According to ωB97X, N(C) in AA-stacked graphite (carbon) (substituted fraction x = 1/36) (remark: doubtful) has a calculated widest gap in the density of states around EF of 0.439 eV, a calculated highest occupied to lowest unoccupied eigenvalue gap of 0.000 eV, a total spin moment ms of the cell of 0.000 μ_B and a largest single-site spin moment (m_max) of 0.000 μ_B. Measurements on undoped C (diamond II, Fd-3m) find a band gap of 5.47 eV.
At the HSE12 level, Ge substituting for C in CdCN2 (R-3m) (1 in 16) shows a calculated widest gap in the density of states around EF of 3.307 eV and a calculated highest occupied to lowest unoccupied eigenvalue gap of 3.307 eV.
According to SCAN0, Cr(Fe) (site 1 of 2) in Cs6Fe2O5 (#8) (substituted fraction x = 1/4) has a calculated widest gap in the density of states around EF of 1.838 eV, a calculated highest occupied to lowest unoccupied eigenvalue gap of 1.838 eV, a total spin moment ms of the cell of 2 μ_B and a largest single-site spin moment (m_max) of 3.605 μ_B.
According to r2SCAN+D3(BJ)-ATM, Mg(Ca) in CaB2H8 (#84) (substituted fraction x = 1/4) has a calculated widest gap in the density of states around EF of 5.511 eV and a calculated highest occupied to lowest unoccupied eigenvalue gap of 5.511 eV.
According to r²SCAN, CaMnF5 (#15) (remark: not the ground state) has a calculated widest gap in the density of states around EF of 1.230 eV and a calculated highest occupied to lowest unoccupied eigenvalue gap of 0.731 eV.
At the r2SCAN0 level, ilmenite-type ZnSnO3 (R-3) shows a calculated widest gap in the density of states around EF of 4.510 eV and a calculated highest occupied to lowest unoccupied eigenvalue gap of 4.510 eV. When it is measured, the optical gap is 3.7 eV (at an unstated temperature, by optical absorption).
According to DD-RSH-CAM, V(Te) (q = 0) in Rb2Li2ZrTe4 (#5) (36 atoms per supercell) (remark: doubtful) has a calculated widest gap in the density of states around EF of 1.973 eV.
According to DD-r2SCANH, Au(Al) (site 4 of 4) in kyanite (Al2SiO5) (#2) (substituted fraction x = 1/8) (remark: doubtful) has a calculated widest gap in the density of states around EF of 4.075 eV. Measurements on undoped Al2SiO5 (kyanite, P-1) find a band gap of 9.4 eV (300 K, normal-incidence specular reflectance).
According to vdW-DF3-opt2, ZnTe (zinc telluride) (#216) has a calculated widest gap in the density of states around EF of 1.030 eV and a calculated highest occupied to lowest unoccupied eigenvalue gap of 1.030 eV. When it is measured, the band gap is 2.2 eV (approximate).
According to PBEsol, V(O) (q = 0) (site 4 of 7) in Cd3Zn4O7 (#8) (28 atoms per supercell) has a calculated widest gap in the density of states around EF of 0.979 eV and a calculated highest occupied to lowest unoccupied eigenvalue gap of 0.979 eV.
At the HSE06 level, P(Sb) (q = 0) in Al7P6Sb (#146) (56 atoms per supercell) shows a calculated widest gap in the density of states around EF of 2.132 eV and a calculated highest occupied to lowest unoccupied eigenvalue gap of 2.132 eV.
According to B3LYP, RbZn4As3 (P4/mmm) has a calculated widest gap in the density of states around EF of 1.015 eV and a calculated highest occupied to lowest unoccupied eigenvalue gap of 1.015 eV. When RbZn4As3 (P4/mmm) is measured, the band gap is 0.58 eV (polycrystal, Arrhenius fit of intrinsic resistivity above 595 K).